DFT results

WC gives rhombohedral O8 Si3 Zr1 [R3m] a calculated electronic band gap of 4.90 eV.
When HfO2 (Fm-3m) is measured, the volume is 11.15 Å³/atom (diffraction). AM05 gives cubic HfO₂ [Fm3̄m] an average volume per atom of 10.6 Å³ per atom.
PBE gives monoclinic As3 Ga6 N1 P1 Sb1 [Cm] ((010) in-plane biaxial strain of +1%) a lattice parameter a of 17.30 Å, a lattice constant b of 3.930 Å, a c-axis lattice parameter of 8.018 Å, a ρ of 5.071 g/cm³, a mean nearest-neighbor separation of 2.336 Å and a distance from arsenic to the closest atom in its first coordination shell of 2.431 Å.
optB88-vdW predicts that a 2D sheet of Pd1 Pt1 S2 Se2 has a lowest optical-branch frequency at the BZ center (negative for an imaginary mode) of 88.08 1/cm.